DFT results

RbSb4O6I [P6/mmm, hexagonal] | HSE06 hybrid DFT | computed least direct gap: 3.56 eV
demicheleite-(I) (bismuth sulfoiodide) | r2SCAN+rVV10 | computed least direct gap: 2.09 eV [experimental value: smallest direct gap = 1.63 eV (room-temperature photoluminescence peak)]
SrTiO3 (strontium titanate) [Cmcm, orthorhombic] | HSE06 hybrid DFT | computed least direct gap: 3.49 eV [experimental value: SrTiO3 (cubic perovskite): smallest direct gap = 3.75 eV (Γ-Γ)]
BaSi2O2N2 [Cmc21, orthorhombic] | r2SCAN meta-GGA | computed least direct gap: 3.56 eV
Pb2Zn(BO3)2 [R-3, rhombohedral] | HSE06 hybrid DFT | computed least direct gap: 4.36 eV
RbAcMo2O8 [C2/m, monoclinic] | HSE06 hybrid DFT | computed least direct gap: 5.50 eV
titanium dioxide(B) [C2/m, monoclinic] | HSE06 hybrid DFT | computed least direct gap: 4.60 eV [experimental value: TiO2 (anatase, I41/amd): smallest direct gap = 3.5 eV]
BiCd2O2(PO4) [Cc, monoclinic] | r2SCAN meta-GGA | computed least direct gap: 3.28 eV
Ca2Zr3S8 [R-3m, rhombohedral] | r2SCAN meta-GGA | computed least direct gap: 1.61 eV
Cs2NaErCl6 [Fm-3m, cubic] | HSE06 hybrid DFT (remark: 4f levels left out) | computed least direct gap: 6.71 eV
Sr3AlO4F [I4/mcm, tetragonal] | HSE06 hybrid DFT | computed least direct gap: 6.42 eV
Cs2Mg2(SO4)3 [P213, cubic] | HSE06 hybrid DFT | computed least direct gap: 7.96 eV